Computed values

Task: estimate the DFT (r2SCAN) result for Ni2Al3 in P63/mmc.
Answer: density of electronic states g(E) within roughly 0.2 eV on either side of the Fermi level 0.439 states/eV per atom

Task: estimate the AM05 result for monoclinic Rh3PtGa2 in #10 ((001) biaxial strain, ε = +1%).
Answer: density of electronic states g(E) within roughly 0.2 eV on either side of the Fermi level 0.731 states/eV per atom

Q: What does DFT (PBEsol) give for tetragonal NbCoGe in #129?
A: The density of electronic states g(E) within roughly 0.2 eV on either side of the Fermi level is 0.445 states/eV per atom, the G_VRH is 98.89 GPa, the E_VRH is 256.7 GPa, the C11 is 307.0 GPa, the C12 is 162.3 GPa and the C13 is 145.8 GPa.

Task: estimate the hybrid DFT (HSE06) result for tetragonal MgPd2Ag in #123 (in the MgPd2Zn lattice).
Answer: density of electronic states g(E) within roughly 0.2 eV on either side of the Fermi level 0.200 states/eV per atom and mean Fermi speed 10.87 10⁵ m/s

Task: estimate the DFT (PBEsol) result for orthorhombic Sc2NiAs in #38 ((001) biaxial strain, ε = -2%).
Answer: density of electronic states g(E) within roughly 0.2 eV on either side of the Fermi level 0.674 states/eV per atom, mean Fermi speed 2.642 10⁵ m/s, energy relative to the unstrained structure 9.690 meV atom⁻¹ and direction-averaged in-plane stress σ_ip (positive for tension) -4.649 GPa

Q: What does AM05 give for tetragonal NiAuAgIn in #119?
A: The density of electronic states g(E) within roughly 0.2 eV on either side of the Fermi level is 0.478 states/eV per atom and the mean Fermi speed is 6.874 10⁵ m/s.

Task: estimate the DFT (PBEsol) result for hexagonal HfCu2 in #191.
Answer: density of electronic states g(E) within roughly 0.2 eV on either side of the Fermi level 0.478 states/eV per atom and mean Fermi speed 4.549 10⁵ m/s

Task: estimate the MS0 result for In2AlP2As in P-3m1.
Answer: density of electronic states g(E) within roughly 0.2 eV on either side of the Fermi level 0.397 states/eV per atom

Q: What does optB86b-vdW give for rhombohedral Nb3Ru2Mo2 in #166?
A: The density of electronic states g(E) within roughly 0.2 eV on either side of the Fermi level is 0.979 states/eV per atom.

Task: estimate the HISS result for rhombohedral Sr2PtAl in #160 (-2% uniaxial deformation along [11-20]).
Answer: density of electronic states g(E) within roughly 0.2 eV on either side of the Fermi level 0.644 states/eV per atom, mean Fermi speed 5.458 10⁵ m/s, energy relative to the unstrained structure 1.307 meV atom⁻¹ and axial stress under uniaxial loading (tensile positive) -0.433 GPa

Q: What does WC give for tetragonal Mg5Pd in #123?
A: The density of electronic states g(E) within roughly 0.2 eV on either side of the Fermi level is 0.343 states/eV per atom.

Task: estimate the hybrid DFT (HSE06) result for tetragonal Sc2VAlN in #123.
Answer: density of electronic states g(E) within roughly 0.2 eV on either side of the Fermi level 0.321 states/eV per atom, spin polarization near E_F -14.04 % and largest local spin magnetic moment μ_spin 1.668 Bohr magnetons

Task: estimate the DFT (r2SCAN) result for cubic tantalum in #229 (-1.2% uniaxial deformation along [111]).
Answer: density of electronic states g(E) within roughly 0.2 eV on either side of the Fermi level 1.273 states/eV per atom, mean Fermi speed 6.155 10⁵ m/s, orientationally averaged unscreened plasma frequency 8.878 eV, ab-plane unscreened plasma frequency 8.865 eV, free-carrier plasma energy in the c direction 8.904 eV and directionally averaged resistivity–mean free path product 4.321 10⁻¹⁶ Ω m²
In the lab, unstrained Ta (Im-3m) shows a plasma energy of 6.2 eV and a plasma energy of 7.2 eV (295 K, Drude fit).

Task: estimate the DFT (PBEsol) result for Mg2PdH4 in I4/mmm.
Answer: density of electronic states g(E) within roughly 0.2 eV on either side of the Fermi level 0.123 states/eV per atom

Q: What does DFT (PBEsol) give for tetragonal HfZrTi2As2 in #107 (P = 2.5 GPa)?
A: The density of electronic states g(E) within roughly 0.2 eV on either side of the Fermi level is 0.493 states/eV per atom.

Q: What does optB86b-vdW give for Zr2CSn in R-3m (on the lattice of Ti2CSn)?
A: The density of electronic states g(E) within roughly 0.2 eV on either side of the Fermi level is 0.372 states/eV per atom and the mean Fermi speed is 5.294 10⁵ m/s.

Q: What does SCAN+rVV10 give for hexagonal Ti4GaSnN2 in #187?
A: The density of electronic states g(E) within roughly 0.2 eV on either side of the Fermi level is 0.525 states/eV per atom.

Q: What does HSEsol give for orthorhombic Zr2Nb2CN3 in #65?
A: The density of electronic states g(E) within roughly 0.2 eV on either side of the Fermi level is 0.268 states/eV per atom.

Q: What does hybrid DFT (HSE06) give for cubic ZnPtAs in #216 (in the MgPtAs lattice)?
A: The density of electronic states g(E) within roughly 0.2 eV on either side of the Fermi level is 0.332 states/eV per atom and the mean Fermi speed is 8.971 10⁵ m/s.

Task: estimate the WC result for tetragonal AuAg in #129.
Answer: density of electronic states g(E) within roughly 0.2 eV on either side of the Fermi level 0.303 states/eV per atom and mean Fermi speed 11.16 10⁵ m/s

Q: What does rev-vdW-DF2 give for RuZn2Al6 in P-62m?
A: The density of electronic states g(E) within roughly 0.2 eV on either side of the Fermi level is 0.367 states/eV per atom.

Task: estimate the DFT-LDA result for trigonal Hf6CNO in #149 (-4.5% uniaxial deformation along [1-100]).
Answer: density of electronic states g(E) within roughly 0.2 eV on either side of the Fermi level 0.701 states/eV per atom

Q: What does OFR2 give for cubic ZrCu2Ga in #225?
A: The density of electronic states g(E) within roughly 0.2 eV on either side of the Fermi level is 0.293 states/eV per atom and the mean Fermi speed is 7.577 10⁵ m/s.

Q: What does rVV10 give for trigonal ZrMoSe3Te in #156?
A: The density of electronic states g(E) within roughly 0.2 eV on either side of the Fermi level is 0.381 states/eV per atom.